Calculated properties

Ge5Si7C4 [P1], neutral V_Ge (site 1 of 5), periodic cell with 32 atoms by PBEsol → near-Fermi-level density of states (DOS, window half-width ≈ 0.4 eV) 0.184 states/eV per atom
Rh2Al5 [P63/mmc], Ti substituting for Rh (12-fold site), 1 in 8 by PET-OMat-S (machine-learned potential) → energy of substitution 2.14 eV
Cu5Si (pentacopper silicide) [Cm] by r2SCAN → near-Fermi-level density of states (DOS, window half-width ≈ 0.4 eV) 0.281 states/eV per atom
Ru4PdSi5 [P4/mmm], (110) face, 6.2 Å thick by r2SCAN → near-Fermi-level density of states (DOS, window half-width ≈ 0.2 eV) 0.477 states/eV per atom
Ca2PdZn4Si3 [P-4m2], Al_Zn (site 1 of 3), sublattice concentration 1/12 by PBEsol (remark: doubtful: it relaxed to a cell whose proportions differ from the given one's by over 8%) → energy of substitution 0.01 eV
MgInBr3 [Pnma], (001) face, 22.7 Å thick by PBEsol → conduction band minimum below the vacuum level 3.82 eV
Pt2SSe3, neutral S vacancy (site 1 of 2) in a sheet, 36-atom cell, from the pure elements by PBEsol → defect formation energy 2.08 eV
Ti3VRu2Si4 [Amm2] by PET-OMat-S (machine-learned potential) → θD^el 564.3 K
Ti2RhS4 [C2/m], (110) face, 9.7 Å thick by PBEsol → γ_surf 0.90 J m-2
TiNbSi2As2 [P4mm], Mn_Ti, sublattice concentration 1/4 by HSE06 (remark: doubtful) → energy of substitution 2.67 eV
Tl2PbHfS4 [C2/c] by r2SCAN → a 15.59 Å, lattice parameter b 8.277 Å, c-axis lattice parameter 6.776 Å; vs experiment: a = 15.47, b = 8.226, c = 6.71 Å (on the paper's own axes)
K2LiBO3 [C2], Be_B, sublattice concentration 1/4 by DD-r²SCANH → calculated electronic gap between occupied and empty levels 4.928 eV, total spin magnetic moment of the cell 1 μB, maximum spin magnetic moment on a single atom 0.601 μB
SrGd2O4 [Fd-3m] by HSE06 → calculated largest energy gap near the Fermi level 4.863 eV, calculated electronic gap between occupied and empty levels 4.863 eV, maximum spin magnetic moment on a single atom 6.932 μB; vs experiment: SrGd2O4 (Pnma): ordered moment = 6.8 μB (for Gd, 1.6 K, powder neutron diffraction)
V4Pd4Ag3Au [C2] by PET-OMat-S (machine-learned potential) → ΔHf -0.01 eV per atom
CaY2ZrO6 [R3], Lu_Y (site 2 of 2), sublattice concentration 1/8 by LDA (remark: doubtful: it includes the strain energy of another functional's geometry) → energy of substitution 0.18 eV
wurtzite-stannite MgCu2SiS4 by HSE06 → calculated largest energy gap near the Fermi level 3.058 eV, calculated electronic gap between occupied and empty levels 3.058 eV; vs experiment: band gap = 3.2 eV (orthorhombic)
AuSn2 [C2/c] by HSE06 → near-Fermi-level density of states (DOS, window half-width ≈ 0.4 eV) 0.372 states/eV per atom
Ba3NiO4 [R-3c], B_Ni, sublattice concentration 1/4 by r²SCAN+rVV10 → total spin magnetic moment of the cell 5 μB, maximum spin magnetic moment on a single atom 1.281 μB
Sn3TeSe3 [P21/m], neutral Se_Te, periodic cell with 28 atoms by BEEF-vdW → near-Fermi-level density of states (DOS, window half-width ≈ 0.4 eV) 0.366 states/eV per atom
SrCuCrAs2 [I-4m2] by PBEsol → near-Fermi-level density of states (DOS, window half-width ≈ 0.4 eV) 0.473 states/eV per atom, degree of spin polarisation around EF 72.47 %, maximum spin magnetic moment on a single atom 2.738 μB
PdGa4Al [I4/mcm], neutral Ga_Pd, 24-site supercell, all Δμ = 0 relative to the elemental phases by r²SCAN+rVV10+SOC (remark: doubtful) → defect formation energy 2.70 eV
L12 FePd3, Rh_Pd, sublattice concentration 1/24 by r2SCAN (remark: doubtful) → total spin magnetic moment of the cell 35.77 μB
MnNbO4 [I-4m2] by PBEsol → a 3.895 Å, c-axis lattice parameter 9.407 Å, density ρ 4.929 g/cm3, mean nearest-neighbor separation 1.982 Å, shortest interatomic distance d_min 1.982 Å; vs experiment: MnNbO4 (rutile, P42/mnm): density = 5.02 g/cm³ (293 K, pycnometry)
Li2BaAs2 [I4/mmm], (100) face, 11.2 Å thick by r2SCAN → ionization energy 2.69 eV